1. ordered VSe₀.₂₅Te₁.₇₅ in No. 156: rev-vdW-DF2 V/N 24 Å3/atom
2. indium(II) selenide in No. 12, -2% strain applied along the [100] axis: HSE06+D3 V/N 29 Å3/atom
3. Al2 Ga2 N7 Sc3 in No. 160, +1.2% strain applied along the [112̄0] axis: HSE06 V/N 10 Å3/atom
4. Pd8Li in I4/mmm: r2SCAN+rVV10 V/N 14 Å3/atom
5. Al1 As1 Ga2 P2 in No. 25: PBEsol V/N 21 Å3/atom
6. CuHg2AlSe4 in Cm, +1% uniaxial strain along [001]: SG4 V/N 25 Å3/atom
7. cubic quadruple perovskite SrMn₇O₁₂, -1% (001) biaxial strain: SevenNet-0 (machine-learned potential) V/N 11 Å3/atom
8. C₈H₉NSe in No. 2, pressurized to 1.5 GPa: HSE06+D3(BJ) V/N 9 Å3/atom
9. In6 N2 P1 Sb3 in No. 8: vdW-DF-cx V/N 27 Å3/atom
10. MgIr2Ge2 in Pmmn: PBEsol V/N 16 Å3/atom
11. elemental sulfur in No. 15, pressurized to 2 GPa: HSE06+D3 V/N 23 Å3/atom [experiment: S (Fddd) at ambient pressure: volume 25.32 Å³/atom (diffraction)]
12. Au1 Cu1 Ni1 Sn2 in No. 156: r²SCAN V/N 18 Å3/atom
13. Co1 Ge1 Ni3 Si3 in No. 146, -3% (0001) biaxial strain: r2SCAN+rVV10 V/N 11 Å3/atom
14. Ag1 Ti2 in No. 65: PBEsol V/N 16 Å3/atom
15. ordered Cd₀.₈Mg₀.₂O in No. 87: PBEsol V/N 12 Å3/atom
16. Ag5 F4 I1 in No. 87, +2.25% (001) biaxial strain: r²SCAN V/N 18 Å3/atom
17. Rb2AgAuH6 in I4/mmm: WC V/N 15 Å3/atom
18. Co4PtNi in P-6m2: MACE-MPA-0 (machine-learned potential) V/N 12 Å3/atom
19. Pd3 Pt2 Si4 in No. 156, pressurized to 2.5 GPa: r²SCAN V/N 16 Å3/atom
20. Pb2 Rh3 S2 in No. 166, -0.8% (0001) biaxial strain: PBEsol V/N 18 Å3/atom
21. S2 Se4 W3 in No. 156: PET-MAD-S 1.6+D3(BJ) (machine-learned potential) V/N 20 Å3/atom
22. Mn2 Ni4 Pd1 Pt1 in No. 47: HISS V/N 14 Å3/atom
23. C2 Fe1 Mn5 in No. 31, pressurized to 2 GPa: PBEsol V/N 9 Å3/atom
24. ordered Ta₀.₇₅Nb₀.₂₅Al₃ in No. 229: SevenNet-0 (machine-learned potential) V/N 16 Å3/atom
25. ordered Mg₀.₅Cd₀.₅CuTe₂ in No. 119: r²SCAN V/N 24 Å3/atom
26. AgIn2AsSe2 in I-4m2: PBEsol V/N 28 Å3/atom
27. Fe1 Ga1 O4 in No. 109, -0.8% (001) biaxial strain: CHGNet 0.3.0 (machine-learned potential) V/N 10 Å3/atom
28. Ni1 Pt1 Si2 Ti2 in No. 160: PET-OMat-S+D3(BJ) (machine-learned potential) V/N 15 Å3/atom
29. S4 Sn1 Ti1 in No. 82: PBEsol V/N 25 Å3/atom
30. Li2 O6 Se1 Si1 in No. 146: LDA V/N 9 Å3/atom
31. Ag1 Ge2 P3 in No. 44: HSE06 V/N 21 Å3/atom
32. Ta11NbCr4 in Pm-3m: PET-OMat-S (machine-learned potential) V/N 17 Å3/atom